Computed values

| Crystal | Symmetry | System | Theory | Remark | Result | experiment |
|---|---|---|---|---|---|---|
| Ba2 Bi1 La1 O6 | C2/m | -4.5% uniaxial strain along [010], other dimensions held | HSE12 | - | lowest optical phonon at the zone centre (negative if imaginary) 33.22 cm⁻¹ | - |
| strontium hexafluorogermanate | Fm-3m | +2.4% biaxial strain in the (111) plane | PBEsol | - | mean electronic relative permittivity 1.873; long-wavelength refractive index (mean over directions) 1.369; birefringence (extraordinary less ordinary index) -0.010 | - |
| C54 TiGe2 | Fddd | -1.5% uniaxial strain along [001], other dimensions held | r²SCAN | - | lowest optical phonon at the zone centre (negative if imaginary) 98.62 cm⁻¹ | - |
| Hf1 S6 Sn1 Zr1 | R3 | - | vdW-DF2 | - | volume 25 Å³/atom | - |
| B4 Co2 Mo1 | Immm | - | BEEF-vdW | - | volume 8 Å³/atom | volume = 8.34 Å³/atom (diffraction) |
| Ca3LaFe4C4 | I4mm | -1% biaxial strain in the (100) plane | r²SCAN | - | lattice constant c 16.22 Å; density 4.589 g/cm³; mean distance to the nearest neighbour 2.227 Å; shortest distance from La to its first shell of neighbours 2.834 Å; longest distance from La to its first shell of neighbours 3.441 Å; strain normal to the (100) plane 0.111 % | - |
| Al3 Ir2 Pt1 Ti3 | P-62m | - | BLYP | - | density of states within about 0.2 eV of the Fermi level 0.344 states/eV per atom | - |
| ZrSi3CGe3 | Amm2 | - | mBEEF | doubtful: the cell isn't fully relaxed | volume 16 Å³/atom | - |